Computed values

MgHg3TeSe3 (space group Cm)
functional: r2SCANh
calculated minimum direct energy gap: 0.740 eV

CuAu-ordered InCuTe₂ (space group P4̄m2)
functional: HSE06
calculated minimum direct energy gap: 0.827 eV
lab value: InCuTe2 (I-42d): band gap 1.06 eV

tetragonal calcium tin selenide (Ca₃SnSe₄) (space group P4/mmm), -1.6% biaxial strain parallel to (001)
functional: HSEsol
calculated minimum direct energy gap: 0.438 eV

monoclinic Cd₂Ge₂AsP₃ (space group C2), under uniaxial strain of -2% in the [100] direction
functional: DD-r2SCANH
calculated minimum direct energy gap: 1.368 eV

tetragonal beryllium cadmium sulfide (BeCd₂S₃) (space group I4̄m2)
functional: TM
calculated minimum direct energy gap: 1.758 eV

Rb2SF4Cl2 (space group I4/m)
functional: GW (G₀W₀@r2SCAN)
calculated minimum direct energy gap: 4.619 eV

RbMgAgTe2 (space group I-4m2)
functional: HSE06
calculated minimum direct energy gap: 2.346 eV

orthorhombic CaSiO₃ (space group Imma)
functional: SCAN
calculated minimum direct energy gap: 4.956 eV

RbH2PO3S (space group Cm), on the lattice of KH2PO3S
functional: TPSS
calculated minimum direct energy gap: 5.286 eV

rhombohedral magnesium telluride (MgTe) (space group R3m), -0.5% biaxial strain parallel to (0001)
functional: HSE06
calculated minimum direct energy gap: 3.305 eV
lab value: unstrained MgTe (F-43m): band gap 3.5 eV (quoted in the Experimental column of Table 1)

cubic CaSrBaSeO₆ (space group F4̄3m)
functional: HSE06
calculated minimum direct energy gap: 4.623 eV

ilmenite-type ZnSnO3 (space group R-3)
functional: HSE06
calculated minimum direct energy gap: 3.495 eV
lab value: optical gap 3.7 eV (at an unstated temperature, by optical absorption)

tetragonal aluminum niobium oxide (AlNbO₄) (space group I4₁md), under +0.75% shear between [001] and [100]
functional: TM
calculated minimum direct energy gap: 2.164 eV

thortveitite (Sc₂Si₂O₇) (space group C2/m), +1.5% biaxial strain parallel to (100)
functional: PBEsol
calculated minimum direct energy gap: 4.426 eV

tetragonal Rb₂Na₂SSe (space group P4mm)
functional: DD-RSH-CAM
calculated minimum direct energy gap: 3.164 eV

rhombohedral lead tin sulfide (Pb₄SnS₅) (space group R3̄m), in the Pb₄SnSe₅ lattice
functional: HSE06
calculated minimum direct energy gap: 0.981 eV